First-principles data

Crystal, Space group, Functional, Volume [Å³/atom], expt.
Mg8Zn3GaSe12, P1, HSEsol, 24.9, -
Mg4PoSe3, P-3m1, r²SCAN, 22.5, -
AlNiSi, "F-43m, cubic", r²SCAN, 13.7, -
Ta4Zr2C5, "C2/m, monoclinic", r²SCAN, 12.7, -
Bi2WNb5, "P4mm, tetragonal", r²SCAN, 21.2, -
Ga2Sb4O9, "P-42_1c, tetragonal", r²SCAN+rVV10, 13.3, -
In2Mo2ScC2, "P6_3/mmc, hexagonal", r²SCAN, 15.3, -
Cu4Bi2O5, "C2, monoclinic", r²SCAN, 14.3, -
Sr3SiO5, "I4/mcm, tetragonal", r²SCAN, 14.2, Sr3SiO5 (P4/ncc): volume 14.45 Å³/atom (diffraction)
LiBi3O8, P21/c, r²SCAN, 13.1, -
Zr8O15H2, "Pmm2, orthorhombic", r²SCAN, 10.9, -
CsSrTaO4, Pnma, r²SCAN, 20.8, -